{"compound": "Au2CdSiTe4", "space_group": "I-42m", "method": "LDA+U", "volume per atom [Å³/atom]": 29.5}
{"compound": "ZrMnCoGe", "space_group": "F4̄3m", "method": "PET-OMat-S (machine-learned potential)", "volume per atom [Å³/atom]": 13.7}
{"compound": "BaTaO3", "space_group": "P4/mmm", "method": "LDA", "volume per atom [Å³/atom]": 13.2}
{"compound": "InSiTe3", "space_group": "P-31m", "method": "MACE-MPA-0+D3(BJ) (machine-learned potential)", "volume per atom [Å³/atom]": 30.8}
{"compound": "NaMgAt3", "space_group": "P63/mmc", "system": "at 3 GPa", "method": "PBEsol", "volume per atom [Å³/atom]": 35.0}
{"compound": "Sr₂GaGe", "space_group": "Amm2", "method": "PBEsol", "volume per atom [Å³/atom]": 29.0}
{"compound": "BeCu₂SnSe₂S₂", "space_group": "C2", "method": "LDA", "volume per atom [Å³/atom]": 18.9}
{"compound": "W₂Cr₃Si", "space_group": "Amm2", "method": "MACE-MPA-0 (machine-learned potential)", "volume per atom [Å³/atom]": 13.2}
{"compound": "GaAlNAs", "space_group": "P3m1", "method": "PBEsol", "volume per atom [Å³/atom]": 16.2}
{"compound": "Sn2Ge9Si", "space_group": "P3m1", "method": "PBEsol", "volume per atom [Å³/atom]": 24.5}
{"compound": "ZnAl₂Se₄", "space_group": "I4̄2m", "system": "+1% biaxial strain in the (110) plane", "method": "PET-MAD-S 1.6+D3(BJ) (machine-learned potential)", "volume per atom [Å³/atom]": 23.9, "experimental value": "unstrained ZnAl2Se4 (I-4): volume = 23.58 Å³/atom (diffraction)"}
{"compound": "AlIn₃O₄F₄", "space_group": "P3m1", "method": "HISS+SOC", "volume per atom [Å³/atom]": 14.1}